LaIrZn3 [Cmcm] by r2SCAN => volume 19.0 Å³/atom
CuScSi [Pnma] by r2SCAN => volume 15.5 Å³/atom
ordered In0.5Ga0.5Sn [P4/mmm] by r2SCAN => volume 24.8 Å³/atom
AcP2 [Cc] by r²SCAN+rVV10 => volume 25.2 Å³/atom
Y6Ag5Au [Cmmm] by r2SCAN => volume 23.6 Å³/atom
Hf3Sc2Si4 [P21/c] by r2SCAN => volume 18.3 Å³/atom
La4Ru2Rh [Fdd2] by r2SCAN => volume 25.8 Å³/atom
Zn2Cu7Y3 [R-3m] by r2SCAN => volume 16.0 Å³/atom
AuAgRhBa6 [P-31c] by r2SCAN => volume 47.0 Å³/atom
Ga3NiCa4 [Pmm2] by r2SCAN => volume 25.1 Å³/atom
Sn4In2NiY2 [Cmmm] by r2SCAN => volume 24.1 Å³/atom
Au6Sc2Y [C2/m] by r2SCAN => volume 19.3 Å³/atom
LiRbGeF6 [P312] by r2SCAN => volume 15.4 Å³/atom
RbTl2PaTe4 [P2/m] by r²SCAN+rVV10 => volume 37.9 Å³/atom
HgAgSeCl [Pbam] by r²SCAN+rVV10 => volume 25.8 Å³/atom
YPbF7 [P21] by r2SCAN => volume 15.5 Å³/atom
Zn2Cu3Sr2 [C2/m] by r2SCAN => volume 20.8 Å³/atom
KAcTiS4 [P21/m] by r²SCAN+rVV10 => volume 27.6 Å³/atom
CdIn2Te3Se [P1] by r²SCAN+rVV10 => volume 33.6 Å³/atom
ReSrCl6 [R-3] by r²SCAN+rVV10 => volume 26.2 Å³/atom
PuK2Se3 [C2/m] by r²SCAN+rVV10 => volume 30.5 Å³/atom
ordered MgGa0.5Al0.5 [P4/mmm] by r2SCAN => volume 18.6 Å³/atom
MnTiSc2Si2 [P-4m2] by r2SCAN => volume 17.4 Å³/atom
Ag2RbCs2F7 [I4/mmm] by r2SCAN => volume 18.8 Å³/atom
HT-AlLiK2F6 by r2SCAN => volume 12.4 Å³/atom [experiment: volume = 12.56 Å³/atom (diffraction)]
CrGaAg2O4 [P-3m1] by r²SCAN+U => volume 12.0 Å³/atom
chantalite (CaAl2SiO8H4) by r2SCAN => volume 8.8 Å³/atom [experiment: volume = 8.92 Å³/atom (diffraction)]
Au2Pd3Sc [Cmmm] by r2SCAN => volume 16.3 Å³/atom
Zn3Pd8La3 [C2/m] by r2SCAN => volume 19.1 Å³/atom
SrBiCoRuO6 [Pc] by r²SCAN+U => volume 12.4 Å³/atom
ZrScY2 [P4mm] by r2SCAN => volume 28.3 Å³/atom
Pd6Y2Si [Fm-3m] by r2SCAN => volume 17.6 Å³/atom